First-principles data

When Ge5Si (space group P3m1) (+0.8% uniaxial strain along [0001]) is calculated with PET-OMat-S (machine-learned potential), the mean atomic volume is 23.4 Å³/atom.
We ran r2SCAN on GaAlAsSb (space group Pmm2) (ε_biax = -1% in the (001) plane) and found that its longest Ga–neighbour distance in the first coordination sphere is 2.611 Å and its perpendicular strain ε⊥ along the (001) normal is 0.885 %.
When Ca2Fe4B4ON (space group Cmmm) is calculated with PBEsol, the net magnetic moment μ is 0.40 μ_B/atom.
When BaSrAuBi (space group F-43m) is calculated with PBEsol, the E_form is -0.85 eV/atom.
We ran PBEsol on TaAgAl (space group P4/nmm) and found that its incompressibility is 135 GPa.
We ran r2SCAN+D3(BJ)-ATM on AlGaSe5 (space group I-4) (at 0.5 GPa) and found that its mean atomic volume is 24.0 Å³/atom.
When SiCl2 (space group Pnma) is calculated with rVV10, the E_form is -1.11 eV/atom.
When BaNi2As2 (space group C2/m) is calculated with PBEsol+DMFT, the largest persistent d-electron local moment in the paramagnet is 0.071 μB, the highest instantaneous on-site magnetic moment of the d electrons is 0.998 μB and the quasiparticle mass renormalization is 1.235.
When Cs2ScInI4Br2 (space group P-1) is calculated with PBEsol (remark: doubtful), the conduction-band effective mass is 2.33 mₑ.
We ran HSE06 on ZrTa2Pd3Zn6 (space group Imm2) and found that its E_form is -0.31 eV/atom.
We ran WC on Sr2RuZnO6 (space group C2/m) and found that its net magnetic moment μ is 0.20 μ_B/atom.
We ran r2SCAN on RbMgH2F (space group P4/mmm) and found that its ε(0) is 8.0.
We ran MS-B86bl on MgTaAu2 (space group Pmmm) and found that its density of states within about 0.2 eV of the Fermi energy is 0.552 states/eV per atom and its avg. Fermi velocity vF is 6.755 10⁵ m/s.
We ran PET-OMat-S+D3(BJ) (machine-learned potential) on BeZn3S4 (space group P-43m) and found that its incompressibility is 81 GPa.
When MgSe2 (space group R-3m) (+3.6% biaxial strain in the (0001) plane) is calculated with SCAN, the mean atomic volume is 26.0 Å³/atom.
When Al3AsSb2 (space group Pmm2) (at the lattice parameters of Ga3AsSb2) is calculated with HSE06, the theoretical smallest valence-to-conduction band gap at the same k-point is 1.335 eV.
When ScPO4 (space group Cmmm) is calculated with LDA, the mean atomic volume is 9.3 Å³/atom. Measurements on ScPO4 (I41/amd) find a volume of 10.43 Å³/atom (diffraction).
We ran PBEsol on tungsten trisulfide (space group Imma) and found that its mean atomic volume is 18.8 Å³/atom.
When ZrAg5Sb (space group P4/mmm) is calculated with PBEsol, the theoretical VBM–CBM gap is 0.00 eV.
When RbGeH3 (space group R3m) (on the lattice of CsGeH3) is calculated with GW (G0W0 from r2SCAN), the theoretical smallest valence-to-conduction band gap at the same k-point is 3.539 eV.
When Ga7P2As2Sb3 (space group I-4m2) is calculated with PET-MAD-S 1.6 (machine-learned potential), the incompressibility is 60 GPa.
When GaAl3P3Sb (space group Cm) (under uniaxial strain of -1% in the [010] direction) is calculated with r2SCAN+D3(BJ), the theoretical smallest valence-to-conduction band gap at the same k-point is 0.603 eV.
We ran rVV10 on SnPtS2Se2 (space group C2/m) (-0.8% uniaxial strain along [001]) and found that its total energy per atom referenced to zero strain is 0.538 meV/atom and its axial stress under uniaxial loading (tensile positive) is -0.884 GPa.
When ordered ZnSe0.25Te0.75 (space group Pmm2) is calculated with N12, the incompressibility is 51 GPa.
We ran r2SCAN on CsVOBr2Cl2 (space group C2) and found that its density is 3.364 g cm⁻³, its average nearest-neighbour interatomic distance is 2.305 Å, its cell length a is 11.94 Å, its length of lattice vector b is 5.152 Å, its lattice parameter c is 7.357 Å and its conventional unit-cell parameter β is 110.1 degrees.
We ran PBEsol+DMFT on La3CoSn (space group Pm-3m) and found that its largest persistent d-electron local moment in the paramagnet is 0.035 μB, its highest instantaneous on-site magnetic moment of the d electrons is 1.362 μB and its quasiparticle mass renormalization is 1.037.
We ran r2SCAN on In6WO12 (space group R-3) and found that its mean atomic volume is 12.3 Å³/atom. As measured, In6WO12 (R-3) has a volume of 12.19 Å³/atom (diffraction).
When SrCaAg2Ga2 (space group P-3m1) is calculated with r2SCAN, the density is 5.587 g cm⁻³, the average nearest-neighbour interatomic distance is 2.889 Å, the cell length a is 4.646 Å, the lattice parameter c is 7.679 Å and the Ag-site bond length averaged over the 3 nearest neighbours is 2.682 Å.
We ran r2SCAN+D3(BJ)-ATM on Ba2Sn3O8 (space group C2/m) (ε_biax = +1.5% in the (001) plane) and found that its mean atomic volume is 16.3 Å³/atom.
When Ga2Se2Te (space group I41md) (under uniaxial strain of -3% in the [001] direction) is calculated with PET-OMAD-S (machine-learned potential), the total energy per atom referenced to zero strain is 2.354 meV/atom and the axial stress under uniaxial loading (tensile positive) is -0.908 GPa.
We ran PET-MAD-S 1.6 (machine-learned potential) on θ-tantalum nitride (ε_biax = -1.5% in the (10-10) plane) and found that its mean atomic volume is 10.5 Å³/atom. When unstrained TaN (P-6m2) is measured, the volume is 10.78 Å³/atom (diffraction).
We ran HSE06 on SrPb2O2I2 (space group C2/m) (+2% biaxial strain in the (001) plane) and found that its theoretical VBM–CBM gap is 3.30 eV.